DFT results

r2SCAN+rVV10 run on Ba2Mn4As2Se3 in I-4m2 finished: calculated band-gap energy = 0.69 eV
HSEsol run on Mg1 S4 Si1 Sr1 in I4̄ finished: calculated band-gap energy = 3.76 eV
r2SCAN+U run on Cr1 O3 Rb2 in Pbcn finished: V/N = 17.0 Å3/atom
PBEsol+DMFT at 600 K, paramagnetic run on Cl4 Cs1 Mn1 in P4/mbm, double counting: following, kelvin: 600 finished: Eg (DMFT, paramagnetic) = 0.5 eV, maximum persistent local magnetic moment along one axis in the paramagnetic state (DMFT) = 4.1 Bohr magnetons, largest DMFT instantaneous local moment m_inst along the spin quantisation axis = 4.16 Bohr magnetons
DFT (PBE) run on Na1 P1 Pd1 S4 in I4/mcm finished: calculated Eg^dir = 1.40 eV
r2SCAN meta-GGA run on Li1 Pt1 Rb1 in P6₃/mmc finished: V/N = 26.8 Å3/atom
r2SCAN meta-GGA run on CsRb3O2 in R-3m finished: magnetic moment = 0.00 μB per atom
HSE06 hybrid DFT run on Na1 O4 Rb2 V1 in P2₁/m finished: calculated Eg^dir = 5.75 eV
r2SCAN meta-GGA run on Ca2 Ir1 Si2 in C2/m finished: V/N = 20.5 Å3/atom
r2SCAN+rVV10 run on Cu1 S2 Ti1 in R3m finished: density ρ = 4.51 g/cm³, signed distance to the hull of all other phases (positive above) = 74 meV/atom, E_coh = 4.93 eV/atom, density of states at the Fermi level = 0.51 per eV per atom
r2SCAN+rVV10 run on Nb1 O3 Rb1 in R3m finished: V/N = 13.5 Å3/atom; vs observed: Nb1 O3 Rb1 (P-1): volume 17.27 Å³/atom (diffraction)
r2SCAN+D4 run on (CNCl)2(CO2) in C2/m finished: E_f = -0.24 eV/atom
r2SCAN meta-GGA run on Ba1 P3 Zn3 in Pm3̄n finished: V/N = 21.4 Å3/atom
r2SCAN+rVV10 run on Eu1 F4 Mg1 in Cmc2₁ finished: density ρ = 5.34 g/cm³, signed distance to the hull of all other phases (positive above) = 22 meV/atom, E_coh = 5.28 eV/atom; vs observed: Eu1 F4 Mg1 (Cmcm): density 5.21 g/cm³ (X-ray density, X-ray powder diffraction)
r2SCAN+rVV10 run on Cs2 Te1 in Pnma finished: modulus of rigidity = 5 GPa, elastic modulus (E) = 12 GPa
r2SCAN+rVV10 run on C20Sb3O2F5 in P1 finished: magnetic moment = 0.00 μB per atom
r2SCAN meta-GGA run on Ba2 O6 Pa1 Sc1 in C2/m finished: V/N = 15.6 Å3/atom
r2SCAN+U run on Cr2 F5 Tl1 in Immm finished: V/N = 17.4 Å3/atom
r2SCAN meta-GGA run on Li1 S2 V1 in R3̄m finished: magnetic moment = 0.00 μB per atom
r2SCAN meta-GGA run on Au2 Mg1 Mn1 in Fm3̄m (remark: the magnetic order is undecided) finished: magnetic moment = 1.08 μB per atom
HSEsol run on Ca1 Hg1 O2 in R3̄m finished: calculated Eg^dir = 4.15 eV, density ρ = 6.73 g/cm³, signed distance to the hull of all other phases (positive above) = -113 meV/atom
r2SCAN+U run on Cl5 Co1 F1 Te1 in P1 (remark: the magnetic order is undecided) finished: magnetic moment = 0.38 μB per atom
r2SCAN+U run on Fe1 O5 P1 Rb2 in Cc finished: density ρ = 3.45 g/cm³, signed distance to the hull of all other phases (positive above) = 18 meV/atom
DFT (PBE) run on Ag5 Se4 Tl3 in Pm finished: V/N = 25.8 Å3/atom
r2SCAN meta-GGA run on F6 Sr1 Zr1 in Pmn2₁ finished: V/N = 13.0 Å3/atom
r2SCAN meta-GGA run on Cu1 Gd1 I5 Na1 in P1̄ finished: highest magnetic moment on any atom = 7.00 Bohr magnetons, saturation magnetisation μ_0M_s = 0.26 T, energetic preference for ferromagnetism over the lowest-lying alternative ordering = 0.0 meV per magnetic atom
r2SCAN+U run on Co3 Li2 Mg1 O8 in C2/m (remark: the magnetic order is undecided) finished: highest magnetic moment on any atom = 1.02 Bohr magnetons, saturation magnetisation μ_0M_s = 0.09 T, energetic preference for ferromagnetism over the lowest-lying alternative ordering = -3 meV per magnetic atom
r2SCAN meta-GGA run on YFeCo in Imma finished: E_f = -0.07 eV/atom
r2SCAN+rVV10 run on Be1 N2 Si1 in P3̄m1 finished: density ρ = 3.10 g/cm³, E_coh = 5.83 eV/atom; vs observed: Be1 N2 Si1 (wurtzite, P63mc): density 3.24 g/cm³ (X-ray density)
r2SCAN+rVV10 run on Cr2 Cs1 F1 S2 in P4/mmm finished: magnetic moment = 0.00 μB per atom
an optimally tuned hybrid with spin-orbit coupling run on Hg1 O2 Tl2 in C2/m finished: calculated band-gap energy = 1.74 eV
r2SCAN meta-GGA run on MoBeB in Cmcm finished: density ρ = 6.16 g/cm³, E_coh = 5.27 eV/atom, density of states at the Fermi level = 0.637 per eV per atom